Simulation summary

Within r2SCAN, MoRuB$_4$(21-30) surface in No. 187 is found to have a specific surface energy of 2.96 J/m².
Zn2CoO3 in Imm2 (temperature: 300) was studied in Boltzmann equation in r2SCAN (remark: without scattering by spins), where its average κ$_L$ (r2SCAN, 300 K) equals 47.8 W/mK, its lattice thermal conductivity along the least conductive direction at 300 K (BTE, r2SCAN) equals 46.36 W/mK and its lattice thermal conductivity anisotropy ratio κ$_{max}$/κ$_{min}$ at 300 K (BTE, r2SCAN) equals 1.08.
YAg$_3$ in No. 59 was studied in r2SCAN, where its ΔE$_f$ equals -0.25 eV per atom.
MgCd$_2$As$_2$ in No. 73 was studied in r2SCAN, where its net magnetic moment μ equals 0.00 Bohr magnetons per atom.
BaGe2B6 in R3m was studied in r2SCAN, where its electronic part of the relative permittivity at the r²SCAN level equals 8.26.
Si$_3$BAs$_5$ in No. 12 was studied in r2SCAN, harmonic, where its min. optical phonon freq. at Γ (DFT-r2SCAN, neg. if imag.) equals 46 cm-1, its highest Γ-point phonon frequency without LO-TO splitting (r2SCAN) equals 718 cm-1, its lowest r2SCAN phonon frequency at zone-boundary points q = G/2 (negative if imaginary) equals 13 cm-1, its frequency of the leading phonon instability in r²SCAN (negative, 0 if no mode is unstable) equals 0 cm-1, its upper limit of the r2SCAN phonon spectrum equals 720 cm-1 and its average phonon frequency ⟨ω⟩ calculated with r2SCAN equals 275 cm-1.
Within r2SCAN+rVV10, Sn$_3$Ge$_4$Si in No. 121 is found to have a shear modulus of 42 GPa and an elastic modulus of 103 GPa.
ScZr$_4$Ru$_3$ in No. 123 was studied in PBEsol, where its shear modulus equals 57 GPa and its elastic modulus equals 149 GPa.
VPS3 in C2/m (temperature: 300) was studied in r2SCAN+rVV10, where its 4-phonon to total scattering rate ratio for heat-carrying modes (phonon BTE, r2SCAN, 300 K) equals 4.4 % and its MFP below which phonons contribute 50% of κ$_{lat}$ at 300 K (r²SCAN, BTE) equals 89.5 nm.
CdZnAs$_4$(100) surface in No. 22 was studied in r2SCAN+rVV10, where its specific surface energy equals 0.78 J/m².
Within r2SCAN+rVV10, Ge4S5 in C2/m is found to have a current spin polarisation (positive for majority spin) of 0.00 %, an RMS Fermi velocity v$_F$,rms of 4.89 10⁵ m/s, a minimum plasma frequency over all directions of 2.55 eV, a product of bulk resistivity and electron mean free path of 25.2 10⁻¹⁶ Ω m², a best-axis ρλ product of 21.3 10⁻¹⁶ Ω m² and a worst-axis ρλ product of 37.3 10⁻¹⁶ Ω m².
Zn$_7$O$_6$S in No. 146 was studied in an optimally tuned hybrid with spin-orbit coupling, where its theoretical bandgap equals 3.36 eV.
Within r2SCAN, LiPb$_2$ in No. 164 is found to have a ΔE$_f$ of -0.15 eV per atom.
Experimentally, CuGeO3 (Pmma) has a bulk modulus of 40 GPa (energy-dispersive synchrotron X-ray diffraction). CuGeO$_3$ in No. 62 was studied in r2SCAN+U, where its bulk modulus B equals 141 GPa.
Within PBEsol, Ti4Nb2GaAlH2 in Amm2 is found to have a ΔE$_f$ of -0.38 eV per atom.
In$_2$WN$_4$ in No. 227 was studied in r2SCAN, where its ΔE$_f$ equals -0.17 eV per atom.
Cd$_3$Zn$_2$TeSe$_4$(110) surface in No. 44 was studied in r2SCAN+rVV10, where its specific surface energy equals 0.58 J/m².
Within optB86b-vdW, HfS$_2$ in No. 194 is found to have an atomic volume of 22.1 Å³/atom.
BaSbTe$_3$ in No. 14 was studied in r2SCAN, where its ΔE$_f$ equals -0.89 eV per atom.
RhB in No. 194 was studied in r2SCAN, Reuss's bound at 300 K, where its bulk modulus in the Reuss approximation at T = 300 K from the r2SCAN meta-GGA equals 278.7 GPa.
Within r2SCAN, the (111) surface of HgP2 in Pna21 (remark: may be polar) is found to have a specific surface energy of 0.52 J/m².
In experiments on Co3Ni7 (Fm-3m), the resistivity is 26 μΩ cm (298 K). Within phonons alone in PBEsol, with the spins held in order, at 300 K, Co$_3$Ni$_7$ in No. 12 is found to have a phonon-limited electron mean free path at 300 K of 72.2 nm and a resistivity due to electron-phonon scattering at 300 K of 1.95 μΩ-cm.
Tl$_2$ZnTe$_2$(010) surface in No. 72 was studied in r2SCAN, where its E$_{vac}$ − E$_{VBM}$ equals 4.79 eV.
Within r2SCAN, Y3CCl3 in I4132 is found to have a shear modulus of 39 GPa and an elastic modulus of 96 GPa.
Within r2SCAN+rVV10, the (11-21) surface of NaLiTe6 in P3m1 is found to have a specific surface energy of 0.33 J/m².
InSiAsO6 in P2/m (temperature: 300) was studied in r2SCAN, where its max. principal κ$_L$ (300 K, BTE, r2SCAN) equals 21.63 W/mK, its isotopically pure average lattice thermal conductivity at 300 K (r2SCAN, BTE) equals 19.60 W/mK, its 4-phonon to total scattering rate ratio for heat-carrying modes (phonon BTE, r2SCAN, 300 K) equals 3.2 %, its MFP below which phonons contribute 50% of κ$_{lat}$ at 300 K (r²SCAN, BTE) equals 77.7 nm, its r2SCAN phonon thermal conductivity in the a direction at 300 K from Boltzmann transport theory equals 21.63 W/mK and its b-axis κ$_l$ at T = 300 K obtained by solving the BTE with the r²SCAN functional equals 19.56 W/mK.
Within r2SCAN+rVV10, B$_6$Sb in No. 166 is found to have an atomic volume of 10.3 Å³/atom.
Within HSE06+D3, CdGa$_2$SnP$_4$ in No. 7 is found to have a ΔE$_f$ of -0.30 eV per atom.
Th(CN$_2$)$_2$ in No. 70 was studied in r2SCAN+rVV10, where its net magnetic moment μ equals 0.00 Bohr magnetons per atom.
Within r2SCAN, MgPdF$_6$ in No. 148 is found to have a bulk modulus B of 39 GPa.
Within r2SCAN, Ag$_3$In$_8$Ga in No. 89 is found to have an intermediate-to-maximum principal plasma frequency ratio of 1, an α$_{sol}$ (flat surface) of 14 %, a visible light transmittance of a film 10 nm thick of 16 %, a localised surface plasmon Q factor (−ε$_1$/ε$_2$) for 633 nm light of 1.80, a reflectance at 633 nm of 86 % and a polarization contrast in reflectance at 633 nm of 1 points.
SrHf$_3$S$_6$ in No. 12 was studied in r2SCAN+rVV10, for the best-conducting or the mean polarisation, where its lowest plasmon excitation energy (polarization-averaged or polarized along the best-conducting direction) equals 1.68 eV.